Simulation summary

FeNi$_2$Au [P-1] by DFT-r2SCAN -> volume 12.7 Å³/atom
ZnAl$_2$Se$_4$ (zinc aluminum selenide) [P3m1] by DFT-HSE06 -> theoretical bandgap 0.87 eV; vs lab value: ZnAl2Se4 (I-4): band gap = 3.52 eV (13 K, optical energy gap)
DyZr3N2 [P-1] by DFT-r2SCAN -> ρ$_{calc}$ 7.52 g/cm³, formation energy with respect to competing phases 46 meV atom⁻¹, electronic density of states at the Fermi level N(E$_F$) 0.53 per eV per atom
FePd2Be3 [P4/mmm] by DFT-PBEsol -> shear modulus 102 GPa, elastic modulus (E) 260 GPa